{"formula": "AsGa2P", "sg": "Cm, No. 8", "case": "(100)-plane biaxial strain: -3%, cell clamped out of plane", "xc": "LDA", "hole conductivity effective mass (directional harmonic mean) [m0]": 0.181, "E_strain [meV per atom]": 26.31, "direction-averaged in-plane stress σip (positive for tension) [GPa]": -7.001}
{"formula": "27R-CSi", "sg": "R3m, No. 160", "case": "+1% [1-100] uniaxial strain", "xc": "MACE-MPA-0 (machine-learned potential)", "E_strain [meV per atom]": 1.350, "σ (uniaxial, tension positive) [GPa]": 4.107}
{"formula": "AlO6ScY2", "sg": "P-6m2, No. 187", "xc": "MACE-MPA-0+D3(BJ) (machine-learned potential)", "shear modulus (VRH average) [GPa]": 67.76, "Hill-averaged Young's modulus [GPa]": 177.7, "elastic stiffness constant C11 [GPa]": 222.6, "elastic stiffness constant C12 [GPa]": 118.8, "elastic stiffness constant C13 [GPa]": 123.0, "elastic stiffness constant C33 [GPa]": 239.5}
{"formula": "AsGa2In2Sb3", "sg": "Pm, No. 6", "case": "biaxial ε∥ = -2%, (100) plane", "xc": "LDA", "E_strain [meV per atom]": 8.623, "direction-averaged in-plane stress σip (positive for tension) [GPa]": -2.441}
{"formula": "Ta3C2Si", "sg": "P63/mmc", "xc": "PBEsol", "mean atomic volume [Å3/atom]": 12.6}
{"formula": "Ge7Sn", "sg": "Cm, No. 8", "xc": "PET-OMat-S (machine-learned potential)", "mean atomic volume [Å3/atom]": 25.5}
{"formula": "Cl4Zr", "sg": "P2/c, No. 13", "xc": "PBE+D3(BJ)", "remark": "doubtful", "hole conductivity effective mass (directional harmonic mean) [m0]": 1.843}
{"formula": "In2PSb", "sg": "P3m1, No. 156", "xc": "PET-OMat-S (machine-learned potential)", "lowest zone-center optical phonon frequency (negative if imaginary) [cm^-1]": 36.52}
{"formula": "Al2AsP", "sg": "R3m, No. 160", "case": "under 0.5 GPa pressure", "xc": "HSE06", "calculated band gap [eV]": 2.10}
{"formula": "Se5Te3W4", "sg": "P3m1, No. 156", "case": "biaxial ε∥ = -2.4%, (0001) plane", "xc": "PBE+D3(BJ)", "hole conductivity effective mass (directional harmonic mean) [m0]": 1.741, "E_strain [meV per atom]": 16.83, "direction-averaged in-plane stress σip (positive for tension) [GPa]": -5.423}
{"formula": "TaNb3N4", "sg": "C2/m", "xc": "MACE-MPA-0 (machine-learned potential)", "remark": "without LO-TO splitting", "highest-frequency Γ mode without LO–TO splitting [cm^-1]": 568}
{"formula": "HfSe10Ti4", "sg": "P-3m1, No. 164", "case": "under 3 GPa pressure", "xc": "WC", "density of states N(E) averaged over approximately EF ± 0.4 eV [states/eV per atom]": 0.294}
{"formula": "O6Pb2TiZr", "sg": "P4/mmm, No. 123", "xc": "PBE", "density [g/cc]": 7.955, "average nearest-neighbor distance [angstrom]": 2.173, "length of lattice vector a [angstrom]": 5.746, "lattice parameter c [angstrom]": 4.106, "shortest Pb–X distance (X any atom) [angstrom]": 2.873}
{"formula": "IPZn2", "sg": "Cm, No. 8", "case": "constrained to the Mn2PI lattice", "xc": "PBE", "calculated band gap [eV]": 0.00}
{"formula": "I6PbSnTl2", "sg": "P4/m, No. 83", "xc": "PBEsol", "mean atomic volume [Å3/atom]": 43.1}
{"formula": "PdPb4", "sg": "Ccce", "case": "-1% uniaxial strain along [010]", "xc": "PBEsol", "longest Pd–neighbour distance in the first coordination sphere [angstrom]": 2.900, "average lateral strain [%]": 0.398}
{"formula": "CCuNTe", "sg": "R3m, No. 160", "xc": "MACE-MPA-0 (machine-learned potential)", "ΔEf [eV/atom]": 0.24}
{"formula": "TiSi2-type Ge2Ti", "xc": "MACE-MPA-0 (machine-learned potential)", "mean atomic volume [Å3/atom]": 16.0, "experimental value": "volume = 15.97 Å³/atom (diffraction)"}
{"formula": "AlGaIn2S6", "sg": "P-6m2, No. 187", "case": "under 1 GPa pressure", "xc": "PBEsol", "CBM effective mass [m0]": 0.10}
{"formula": "ClNNa2", "sg": "P-6m2, No. 187", "xc": "WC", "density of states N(E) averaged over approximately EF ± 0.2 eV [states/eV per atom]": 0.271}
{"formula": "zinc-blende CdTe", "sg": "F-43m", "xc": "r2SCAN", "shear modulus (VRH average) [GPa]": 14.43, "Hill-averaged Young's modulus [GPa]": 38.74, "elastic stiffness constant C11 [GPa]": 52.49, "elastic stiffness constant C12 [GPa]": 35.29, "elastic stiffness constant C44 [GPa]": 20.41, "experimental value": "shear modulus = 13.9 GPa (polycrystal), Young's modulus = 38.4 GPa, C11 = 53.5 GPa (300 K), C12 = 38.4 GPa (zincblende, 77 K), C44 = 19.9 GPa (cubic, single crystal)"}
{"formula": "CoO", "sg": "P42/mmc, No. 131", "xc": "HSE06", "maximum local spin moment [μB]": 0.341, "experimental value": "CoO (NaCl type, Fm-3m): ordered moment = 3.8 μB (for Co, extrapolated to 0 K)"}
{"formula": "GaInN2", "sg": "P3m1", "xc": "MACE-MPA-0 (machine-learned potential)", "mean atomic volume [Å3/atom]": 13.8}
{"formula": "Al3B3N5P", "sg": "Cm, No. 8", "xc": "PBEsol", "calculated minimum direct energy gap [eV]": 1.006}